Within rev-vdW-DF2, Se2S (P21) (-3.6% biaxial strain in the (001) plane, other dimensions held) (remark: doubtful: it relaxed to a cell whose proportions differ from the given one's by over 8%) is found to have a hole mass (harmonic mean over directions) of 0.502 m_e, an energy relative to the unstrained cell of 8.376 meV/atom and a mean in-plane stress, positive in tension of -1.532 GPa.
Within SevenNet-l3i5 (machine-learned potential), GeBi2S4 (I-4m2, #119) is found to have a formation energy of -0.22 eV per atom.
GdSc2ZnN (P4/mmm) was studied in HISS, where its lowest optical phonon at the zone centre (negative if imaginary) equals 89.09 cm⁻¹.
GePBr (P63mc, #186) (at a pressure of 3 GPa) was studied in PBEsol+D3(BJ), where its volume equals 20.1 Å³ per atom.
Within PBEsol, CdAl7 (Fm-3m) is found to have a lowest optical phonon at the zone centre (negative if imaginary) of 71.15 cm⁻¹.
Within HSE06+D3(BJ), Ta2Te9 (C2/c) is found to have a computed smallest direct gap of 0.812 eV.
MgLa2CoAu (P4/mmm, #123) was studied in MACE-MPA-0 (machine-learned potential), where its shear modulus (Hill average) equals 14.63 GPa, its Young's modulus (Hill average) equals 39.42 GPa, its elastic constant C11 equals 62.44 GPa, its elastic constant C12 equals 36.72 GPa, its elastic constant C13 equals 25.02 GPa and its elastic constant C33 equals 89.48 GPa.
Y2MnCo3 (R-3m, #166) was studied in N12, where its formation energy equals -0.15 eV per atom.
Within PET-OMat-S (machine-learned potential), Mg2Y3Sn (P-3m1) is found to have a lowest optical phonon at the zone centre (negative if imaginary) of 74.91 cm⁻¹.
Within r2SCAN, YGa3B4O12 (R32, #155) (at a pressure of 16 GPa) is found to have a mean electron effective mass of 1.15 electron masses.
Within r2SCAN, barium chromate(V) (R-3m, #166) (+1.5% (10-10) biaxial strain) is found to have a volume of 15.9 Å³ per atom. As measured, unstrained Ba3Cr2O8 (R-3m) has a volume of 15.74 Å³/atom (diffraction).
Within HSE06, Co2CrGaO6 (R3, #146) (+1.6% (0001) biaxial strain) is found to have a net magnetic moment of 0.30 μB per atom.
RbCrSe2 (R-3m, #166) was studied in PBEsol+SOC, where its largest spin moment on one atom equals 2.997 μB and its largest orbital moment on one atom, in size equals 0.002 μB.
Within MACE-MPA-0 (machine-learned potential), WIr3Co2 (C2/m, #12) (-0.75% [001] uniaxial strain) is found to have a volume of 13.6 Å³ per atom.
Within r²SCAN+rVV10, TiMoSe2Te2 (P3m1, #156) (+2.4% (0001) biaxial strain) is found to have a lattice constant a of 3.602 Å, a lattice constant c of 13.30 Å, a density of 6.187 g/cm³, a mean distance to the nearest neighbour of 2.640 Å, a shortest distance from Se to its first shell of neighbours of 2.555 Å and a longest distance from Se to its first shell of neighbours of 2.589 Å.
Within mBEEF, HfRh6Sn (P4/mmm, #123) is found to have a volume of 14.8 Å³ per atom.
Within r²SCAN+SOC, ZrPtSi (Pnma, #62) (+2.4% [100] uniaxial strain) is found to have an energy relative to the unstrained cell of 6.492 meV/atom and a uniaxial stress, positive in tension of 5.212 GPa.
Ti3MoN4 (R-3m, #166) (+2% (0001) biaxial strain) was studied in MACE-MPA-0 (machine-learned potential), where its volume equals 9.9 Å³ per atom.
MgAg2F8 (I422, #97) was studied in r2SCAN, where its median energy of the optical transitions equals 4.267 eV.
Within PBEsol, magnesium oxide is found to have a bulk modulus of 158 GPa. Experiment gives MgO (Fm-3m) a bulk modulus of 167 GPa (rock-salt, extrapolated to the athermal limit).
TiCo3Ni2 (Amm2, #38) (at the lattice parameters of FeCo3Ni2) was studied in HSE06, where its computed band gap equals 0.00 eV.
Within HSE06, RbTlIn2Cl4 (P2/m) (remark: doubtful: it includes the strain energy of another functional's geometry) is found to have a formation energy of -1.17 eV per atom.
Within LC-ωPBE, MnGa2S2Se2 (P1, #1) is found to have a lowest optical phonon at the zone centre (negative if imaginary) of 90.12 cm⁻¹.
Within r2SCAN, Ti3Ru (Fm-3m, #225) is found to have a net magnetic moment of 0.72 μB per atom.